Nb1 O5 Ta1 [P2₁/m], ε_[010] = +1.2%, uniaxial; PBE (remark: doubtful); me* 0.42 m₀
Li1 Na2 S3 [Amm2]; PBE (remark: doubtful: it includes the strain energy of another functional's geometry); formation energy per atom -0.84 eV/atom
Cs2 S5 Sb2 Se1 Zn2 [Cm]; HSE06@PBE; calculated Eg^dir 1.711 eV
orthorhombic TiNiSi, (001) in-plane biaxial strain of -1%; PBEsol; a-axis length 6.030 Å; lattice parameter b 3.590 Å; length of lattice vector c 7.000 Å; volumetric mass density 5.902 g cm⁻³; average nearest-neighbour interatomic distance 2.364 Å; smallest first-neighbour distance of nickel 2.276 Å [measured: TiNiSi (Pnma): a = 6.148, b = 3.67, c = 7.017 Å (diffraction, on the paper's own axes)]
Bi2 Ge1 Te4, freestanding sheet, ε_biax = +6% in plane; MS2; calculated energy gap 0.00 eV
Co1 O6 Ru1 Sc2 [C2/m]; optB88-vdW (remark: doubtful: it includes the strain energy of another functional's geometry); formation energy per atom -2.41 eV/atom
Ag2 Bi1 Co1 [Fm-3m]; MACE-MPA-0 (machine-learned potential) (remark: without LO-TO splitting); top zone-centre optical mode 109 cm⁻¹
Se4 Sn1 Ti1, freestanding sheet; PBEsol; vacuum work function 5.76 eV
As1 N1 Na6 [P-6m2]; PBE0; calculated Eg^dir 0.409 eV
Ba1 Ca1 O6 Ti2 [P4/mmm], ε_[110] = +1%, uniaxial; GW (G₀W₀@PBE); calculated energy gap 3.17 eV
Nb2 O5 [Pmmn], (010) in-plane biaxial strain of +1.5%; r²SCAN+rVV10; me* 0.77 m₀ [measured: unstrained Nb2 O5 (phase not stated): electron mass 3 m_e (density-of-states)]
Hf1 N5 Nb4 [I4/mmm], P = 12 GPa; PBE; ΔV/V0 -3.760 %
Ge1 Ni1 Pd1 Si1 [Pm]; MACE-MPA-0 (machine-learned potential); formation energy per atom -0.44 eV/atom
Ge1 O8 Si1 Zr2 [Pmmm]; PBEsol; first-shell Zr bond distance (max.) 2.089 Å
SnZrF6, sheet, -1% biaxial strain in its plane; PBEsol; CBM depth below vacuum 2.02 eV
Cd1 Pb1 S2 [R-3m]; PET-MAD-S 1.6 (machine-learned potential); atomic volume 23.3 Å^3/atom
Al7 Ga1 [Cmmm], -3% strain along [010], no Poisson relaxation; PBE; calculated energy gap 0.00 eV
AgZr2 [I4/mmm]; PBE; DOS within ~0.2 eV of EF 0.644 states/eV per atom; avg. Fermi velocity vF 3.937 10⁵ m/s; ΔE relative to Cmmm -163.0 meV/atom
RuIrCu2Al5 [Pmm2]; PBEsol; calculated energy gap 0.00 eV
In3AuSn [Cm], -3% uniaxial strain along [010], other dimensions held; PBE; DOS within ~0.2 eV of EF 0.427 states/eV per atom; E_strained − E_unstrained 4.084 meV/atom; σ (uniaxial, tension positive) -1.585 GPa
Ca2 O3 Zn1 [Immm]; rigid-ion Morse (force field); atomic volume 12.2 Å^3/atom
gamma-TiCu; LDA; atomic volume 13.4 Å^3/atom [measured: volume 14.22 Å³/atom (diffraction)]
CLYC (Cs₂LiYCl₆), ε_[110] = -1%, uniaxial; PBEsol; calculated Eg^dir 4.810 eV [measured: unstrained Cs2LiYCl6 (Fm-3m): band gap 7.5 eV (estimate from optical spectroscopy)]
Hf2 Mo1 N4 Zr1 [P3m1], (0001) in-plane biaxial strain of -1%; PET-OMat-S (machine-learned potential); E_strained − E_unstrained 2.660 meV/atom; mean in-plane normal stress in the tension-positive convention -3.676 GPa